Compound  Symmetry  System  Functional  Remark  Highest optical phonon frequency at Γ [cm⁻¹]  measured
rock salt lithium chloride  -  ε_biax = +3.6% in the (001) plane  GGA-PBEsol  without LO-TO splitting  267  LiCl (Fm-3m): highest zone-centre phonon = 201 cm⁻¹ (film, far-infrared transmission)
MoAg2  Immm  -  GGA-PBEsol  without LO-TO splitting  181  -
wurtzite zinc sulfide  -  uniaxial [0001] strain of -2%  GGA-PBEsol  without LO-TO splitting  347  unstrained ZnS (F-43m): highest zone-centre phonon = 277 cm⁻¹ (Raman scattering at room temperature)
delafossite CuInO2  R-3m  at 3 GPa  GGA-PBEsol  without LO-TO splitting  679  CuInO2 (3-layer polytype, R-3m) at ambient pressure: highest zone-centre phonon = 678 cm⁻¹ (powder, Raman)